formula; symmetry; case; method; result; measured
Fr2AgAuCl6; #139; Va_Cl^{0} defect (next to 1 Ag), 30-site supercell; r²SCAN; "mean radial displacement of the defect's first coordination shell (positive outward) 0.166 Å; largest displacement of a host atom 0.273 Å"; -
CuO2Br; -; (11-20) film, about 9 Å thick (on the ordered crystal's own axes); r²SCAN; "DOS near E_F (about ±0.2 eV) 0.533 states/eV per atom; DOS spin polarization near E_F -13.02 %; largest on-site spin moment 0.669 μB"; -
MnB2TiO6; R-3; neutral Ti vacancy, 40-atom cell, from the pure elements; PBEsol; E_f 7.48 eV; -
MgZn2O3; #69; -; TPSS; calculated band gap 1.62 eV; MgZn2O3 (alloy, P63mc): band gap = 3.99 eV (film, optical transmission)
TiSnTaSe6; #156; As_Se defect (site 6 of 6), substitution level 1/24; r2SCAN+D3(BJ); DOS near E_F (about ±0.4 eV) 0.306 states/eV per atom; -
GdV6Sn6; #191; Bi_Sn defect (6-fold site), substitution level 1/18; PBEsol; ΔE_sub 0.73 eV; -
TiSi6C7; #44; Ge_Si defect (site 1 of 3), dopant: Ge, 8.33%; HSE06; "a-axis length 3.112 Å; unit cell dimension b 21.96 Å; lattice parameter c 4.413 Å; ⟨d⟩ from the doped site to its 4 NNs 1.959 Å; ΔV_atom/V_atom 1.041 %"; -
ordered InP0.5As0.5; #8; -; HSE06; "a-axis length 4.246 Å; unit cell dimension b 7.351 Å; lattice parameter c 7.353 Å"; -